First-principles data

yttrium orthoaluminate (space group R32) | GGA-PBE (remark: doubtful) | hole eff. mass (directional harmonic avg.): 1.713 m_0
potassium chromite (space group C2/m), (100) in-plane biaxial strain of +1% | GGA-PBEsol | highest spin magnetic moment among all atomic sites: 2.601 Bohr magnetons | E(ε) − E(0): 1.489 meV/atom | average in-plane stress (tensile positive): 2.219 GPa
zinc-blende aluminum arsenide (space group F4̄3m), under uniaxial strain of -1% in the [111] direction | GFN1-xTB (tight binding) | E(ε) − E(0): 0.634 meV/atom | uniaxial stress (tension positive): -0.952 GPa
copper (space group Fm3̄m) | LDA | C44: 95.32 GPa [measured: C44 75 GPa (single crystal, 300 K)]
Al4 Mg1 O8 Zn1 (space group F4̄3m) | LDA (remark: doubtful: it includes the strain energy of another functional's geometry) | ΔHf: -3.12 eV atom⁻¹
CrTaN2 (space group P4/mmm), spins ferromagnetic | LDA | near-Fermi-level density of states (DOS, window half-width ≈ 0.4 eV): 0.446 states/eV per atom | spin polarisation of the electronic states near the Fermi level: 3.88 % | highest spin magnetic moment among all atomic sites: 2.169 Bohr magnetons
NaPb3 (space group Pm-3m) | LDA (remark: doubtful) | near-Fermi-level density of states (DOS, window half-width ≈ 0.2 eV): 0.456 states/eV per atom | average band velocity magnitude at EF: 6.561 10⁵ m/s
γ-aluminum hydride, under uniaxial strain of +2% in the [100] direction | GGA-PBEsol | a-axis lattice constant: 5.528 angstrom | length of lattice vector b: 7.283 angstrom | c-axis lattice parameter: 5.741 angstrom | ρ_calc: 1.294 g/cm^3 | mean nearest-neighbour distance: 1.721 angstrom | shortest bond length from H to its first coordination sphere: 1.708 angstrom [measured: AlH3 (Pnnm): a = 5.381, b = 7.356, c = 5.775 Å (synchrotron X-ray powder diffraction, on the paper's own axes); unstrained AlH3 (α, R-3c): density 1.477 g/cm³]
Ag1 Cr1 F6 Rb2 (space group Fm3̄m) | GGA-PBE | highest spin magnetic moment among all atomic sites: 2.818 Bohr magnetons
Cd2 Se1 Te1 (space group P3m1) | GGA-PBE | shear modulus (VRH average): 13.52 GPa | E_VRH: 36.34 GPa | total-energy difference E − E_R3m: 2.52 meV/atom
CoFe (space group Pm-3m), -2% uniaxial strain along [111] | GGA-PBEsol | calculated band gap: 0.00 eV [measured: unstrained CoFe (phase not stated): band gap 0 eV (metallic, no gap)]
Hf1 O6 Si1 Sn1 (space group P2), under uniaxial strain of +3% in the [010] direction | LDA | E(ε) − E(0): 2.084 meV/atom | uniaxial stress (tension positive): 1.212 GPa
Cs2PbF6 (space group Fm-3m), on the lattice of Cs2GeF6 | GGA-PBE | shear modulus (VRH average): 5.42 GPa | E_VRH: 14.84 GPa | C11: 25.64 GPa | C12: 15.68 GPa | C44: 5.73 GPa
Cu1 Ga1 Mg4 O6 (space group P2/m) | GGA-PBEsol | θD from the mean sound velocity: 657.5 K
Sr2HfRuO6 (space group P4/mbm) | PET-MAD-S 1.6 (machine-learned potential) | cell volume per atom: 12.8 A^3/atom
Ag3In3N2Bi2 (space group P4mm) | GGA-PBEsol | ΔHf: 0.41 eV atom⁻¹